First-principles data

crystal  symmetry  functional  MLIP-relaxed volume [A^3/atom]  MLFF-predicted E<sub>form</sub> after MLFF relaxation [eV per atom]  ΔE<sub>MLIP</sub> vs. competing phases (all phases MLIP-relaxed) [meV atom⁻¹]  experimental value
tetragonal Sr-Pd-Ag compound SrPd<sub>2</sub>Ag<sub>2</sub>  No. 139  the learned potential PET-MAD, at its own relaxed structure and not DFT's  21.39  -0.205  204  -
CaZnClF3  R3m  the learned potential PET-MAD, at its own relaxed structure and not DFT's  14.90  -3.033  97  -
trigonal rubidium dysprosium oxide Rb<sub>2</sub>Dy<sub>4</sub>O<sub>7</sub>  No. 162  the learned potential PET-OMat, at its own relaxed structure and not DFT's  18.14  -2.975  70  -
hexagonal Ni<sub>3</sub>Mo<sub>3</sub>Ge<sub>2</sub>Si  No. 189  the learned potential PET-OMATPES, at its own relaxed structure and not DFT's  13.07  -0.254  52  -
hexagonal lanthanum nickel indium iodide La<sub>8</sub>Ni<sub>5</sub>In<sub>3</sub>I<sub>3</sub>  No. 187  the learned potential PET-OMATPES, at its own relaxed structure and not DFT's  31.41  -0.712  79  -
orthorhombic Cu<sub>3</sub>La<sub>4</sub>Sb<sub>5</sub>As<sub>3</sub>  No. 25  the learned potential PET-MAD, at its own relaxed structure and not DFT's  24.61  -0.931  18  -
orthorhombic Sr-Ru-Cu compound SrRuCu<sub>4</sub>  No. 65  the learned potential PET-MAD, at its own relaxed structure and not DFT's  15.72  0.092  148  -
orthorhombic niobium manganese iron boride Nb<sub>2</sub>Mn<sub>4</sub>FeB<sub>2</sub>  No. 59  the learned potential PET-OMATPES, at its own relaxed structure and not DFT's  12.89  -0.294  68  -
hexagonal hafnium cobalt boride HfCo<sub>3</sub>B<sub>2</sub>  No. 191  the learned potential PET-OMATPES, at its own relaxed structure and not DFT's  10.00  -0.522  20  volume 10.27 Å³/atom (diffraction)
trigonal lithium beryllium gallium fluoride Li<sub>3</sub>Be<sub>2</sub>Ga<sub>2</sub>F<sub>13</sub>  No. 143  the learned potential PET-MAD, at its own relaxed structure and not DFT's  11.61  -3.127  62  -
rhombohedral TlAsO<sub>3</sub>  No. 148  the learned potential PET-MAD, at its own relaxed structure and not DFT's  19.02  -1.219  42  -
rhombohedral copper manganese tantalum oxide CuMn<sub>4</sub>Ta<sub>3</sub>O<sub>12</sub>  No. 146  the learned potential PET-OMATPES, at its own relaxed structure and not DFT's  11.45  -2.435  74  -
rhombohedral calcium manganese nickel arsenide Ca<sub>3</sub>Mn<sub>6</sub>NiAs<sub>6</sub>  No. 148  the learned potential PET-OMATPES, at its own relaxed structure and not DFT's  20.67  -0.741  65  -
orthorhombic Ba-Ca-Pt-Tl compound Ba<sub>2</sub>Ca<sub>3</sub>PtTl<sub>2</sub>  No. 69  the learned potential PET-MAD, at its own relaxed structure and not DFT's  34.70  -0.538  89  -
orthorhombic potassium tantalum sulfide KTaS<sub>3</sub>  No. 36  the learned potential PET-MAD, at its own relaxed structure and not DFT's  27.43  -1.311  -15  -
tetragonal lutetium uranium nitride LuU<sub>4</sub>N<sub>5</sub>  No. 139  the learned potential PET-OMATPES, at its own relaxed structure and not DFT's  14.29  -1.649  20  -
tetragonal hafnium nickel beryllium silicide Hf<sub>4</sub>Ni<sub>4</sub>Be<sub>2</sub>Si<sub>5</sub>  No. 139  the learned potential PET-OMATPES, at its own relaxed structure and not DFT's  13.36  -0.736  43  -
tetragonal Zr<sub>4</sub>GdC<sub>3</sub>N<sub>2</sub>  No. 129  the learned potential PET-OMATPES, at its own relaxed structure and not DFT's  13.30  -1.365  35  -
Cs2Na2V2F11  I4/mmm  the learned potential PET-OMATPES, at its own relaxed structure and not DFT's  18.50  -3.103  98  -
Hf2Ta2Ge3Te2  P63/mmc  the learned potential PET-MAD, at its own relaxed structure and not DFT's  22.43  -0.525  146  -
tetragonal thorium uranium nitride ThU<sub>3</sub>N<sub>4</sub>  No. 139  the learned potential PET-OMATPES, at its own relaxed structure and not DFT's  15.26  -1.551  40  -
monoclinic lead thorium tantalum oxide PbThTa<sub>2</sub>O<sub>8</sub>  No. 8  the learned potential PET-MAD, at its own relaxed structure and not DFT's  13.71  -3.085  35  -
HfZr2Te3S2  R-3m  the learned potential PET-MAD, at its own relaxed structure and not DFT's  26.59  -1.374  30  -
LaTa2O6  Cmmm  the learned potential PET-MAD, at its own relaxed structure and not DFT's  13.84  -3.272  54  -